Simulation summary

formula & symmetry & case & method & result \\
\hline
GdB3O6 & C2/c & (001) surface & DFT-r2SCAN & surface energy per unit area 0.5 J/m² \\
PSe2 & C2 & - & optB86b-vdW & net magnetization 0.0 μB per atom \\
CuAlCr4S8 & F-43m & - & DFT-r2SCAN & G-modulus 48 GPa; Young modulus 123 GPa \\
BaCdSn3 & I4mm & - & DFT-r2SCAN & E_form -0.4 eV/atom \\
HgSnS & P21/m & - & r²SCAN+rVV10 & G-modulus 8 GPa; Young modulus 20 GPa \\
Sc2AsSe & P63/mmc & neutral vacancy on the Se sublattice, Se-rich growth conditions & DFT-r2SCAN & defect formation energy 4.8 eV \\
AgMgVO4 & Pnma & - & DFT-HSE06 & computed minimum direct band gap 3.92 eV \\
RbAsH2 & Pmmn & - & r²SCAN+rVV10 & elongation of the equilibrium crystal habit 1.119; flatness of the equilibrium crystal shape 1.11; ⟨γ⟩_Wulff 0.15 J/m²; 5 nm particle formation energy -0.267 eV/atom \\
Y2MnSe4 & Fd-3m & - & r²SCAN+U & computed band gap 1.6 eV \\
Ir3Zn5 & Cmmm & - & DFT-r2SCAN & mean atomic volume 14 Å3/atom \\
DyBi2O4Br & P4/mmm & - & DFT-r2SCAN & E_form -2.2 eV/atom \\
HfZr3O & R-3 & (11-23) surface & DFT-r2SCAN & surface energy per unit area 2.0 J/m² \\
orthorhombic InVO4 & - & neutral vacancy on the In sublattice, In-rich growth conditions & r²SCAN+rVV10 & defect formation energy 10.0 eV \\
Mg2Rh5GeB2 & P4/mbm & - & DFT-r2SCAN & K0 208 GPa \\
Tb3Dy2Se6 & C2/m & - & r²SCAN+rVV10 & mass density 7.63 g/cm³; decomposition energy ΔEd (compound minus competing phases) 0 meV/atom; DOS at the Fermi level 0.37 per eV per atom \\
LiZn2AlSe4 & I-42m & - & DFT-HSE06 & computed minimum direct band gap 3.10 eV; computed E_gap with SO coupling 2.98 eV \\
SrLaZnRuO6 & Pc & (010) surface & DFT-r2SCAN & surface energy per unit area 1.2 J/m² \\
CdZn4S5 & R3m & - & r²SCAN+rVV10 & mass density 4.35 g/cm³; decomposition energy ΔEd (compound minus competing phases) 21 meV/atom; cohesive energy Ec 3.26 eV/atom \\
BeZnSn2As4 & I-4 & - & DFT-r2SCAN & optical dielectric constant calculated with r2SCAN 12.39 \\
Sr2BeO3 & Cmce & (011) surface & r²SCAN+rVV10 & surface energy per unit area 1.0 J/m² \\
LaNi2Ga3 & P6/mmm & - & RPA on RPBE's orbitals, for r²SCAN's lowest face & RPA surface energy 1.36 J/m² \\
MnFeAl & P63/mmc & - & DFT-r2SCAN & mean formation energy of a set of vacancies 1.36 eV \\
Bi2MoO4(TeO3)2 & C2/c & - & r²SCAN+rVV10 & K0 58 GPa \\
Na5Y4Si4O16F & I-4 & - & an estimate of Ce³⁺'s light (PBEsol ΔSCF and a learned potential's force constants) & predicted Stokes shift ΔS of the Ce³⁺ activator 0.50 eV; estimated FWHM of each of the two Ce³⁺ emission bands at room temperature 280 meV \\